DFT results

At the TM level, a neutral Se vacancy in a sheet of BSe (36-atom cell, B-rich) (remark: doubtful: it includes the strain energy of another functional's geometry) shows a formation energy of 3.97 eV.
According to DD-r2SCANH, Rb$_2$TiBrCl$_5$ [I4mm, No. 107] has a calculated band gap of 4.63 eV.
According to SevenNet-0 (machine-learned potential), Rh$_2$NiAl$_3$ [P4/mmm, No. 123] has a shear modulus (Hill average) of 36.63 GPa, a Young's modulus (Hill average) of 102.8 GPa, an elastic constant C11 of 206.2 GPa, an elastic constant C12 of 170.8 GPa, an elastic constant C13 of 160.5 GPa and an elastic constant C33 of 196.3 GPa.
At the HSE06 level, a thin film exposing the (110) face of Pt$_3$Pd$_2$ (approx. thickness: 8 Å, orientation: {100} (parent cubic basis), substitution: Ni for outermost Pd) shows a magnetic moment of 0.59 μB/atom.
At the PBEsol level, ZrPtGa [P-62m, No. 189] shows a volume of 17.2 Å³/atom.
At the PBEsol level, B substituting for C ($\mathrm{B_{C}}$) in HfSiC$_2$ [P-4m2, No. 115] (sublattice concentration 1/16) shows a calculated gap between filled and empty levels of 0.000 eV.
At the r²SCAN level, Cr$_4$Ni [Fmmm, No. 69] shows a lattice constant a of 2.877 Å, a lattice constant b of 3.895 Å, a lattice constant c of 19.86 Å, a density of 7.958 g/cm³, a mean distance to the nearest neighbour of 2.421 Å and a shortest distance between two atoms of 2.421 Å.
In experiments on Ba2ZnBi2 (Ibam), the volume is 36.96 Å³/atom (200 K, diffraction). According to HSE06, Ba$_2$ZnBi$_2$ [Cmc2$_1$, No. 36] has a volume of 38.5 Å³/atom.
According to HSE06, the (010) facet of InTeS [Cmcm, No. 63] (13.8 Å slab) (remark: doubtful: it includes the strain energy of another functional's geometry) has a surface energy of 0.60 J/m2.
At the HSE06 level, Mn substituting for Ni ($\mathrm{Mn_{Ni}}$) in CoNi$_2$Sn$_4$ [R-3m, No. 166] (sublattice concentration 1/8) shows a density of states within about 0.4 eV of the Fermi level of 0.325 states/eV per atom, a spin polarisation near the Fermi level of -10.20 % and a largest spin moment on one atom of 3.847 μB.
According to r²SCAN, a neutral missing Fe atom ($\mathrm{v_{Fe}}$) in TiFe$_6$Sn$_6$ [P6/mmm, No. 191] (39-atom simulation cell) (remark: not the ground state) has a density of states within about 0.4 eV of the Fermi level of 0.474 states/eV per atom, a spin polarisation near the Fermi level of -23.86 %, a net spin moment of the cell of 43.59 μB and a largest spin moment on one atom of 2.793 μB.
According to PBEsol, Co substituting for Cu ($\mathrm{Co_{Cu}}$) in AuCuZn$_2$ [Pmmn, No. 59] (sublattice concentration 1/8) has a substitution energy of 0.39 eV.
According to optB88-vdW, a 2D sheet of Sn$_2$PtSe$_6$ [P-31m, No. 162] (number of layers: 1) has an ionization potential of 6.20 eV.
According to DSH, YSc$_2$AlN$_4$ [Cmmm, No. 65] has a calculated widest gap near the Fermi level of 1.423 eV and a calculated gap between filled and empty levels of 1.423 eV.
According to PET-MAD-S 1.6 (machine-learned potential), V$_5$Sn [Cmmm, No. 65] has a bulk modulus of 172 GPa.
According to r²SCAN, the (001) facet of LiPoO$_2$Br [P2$_1$/m, No. 11] (14.3 Å slab) has an ionization potential of 6.01 eV.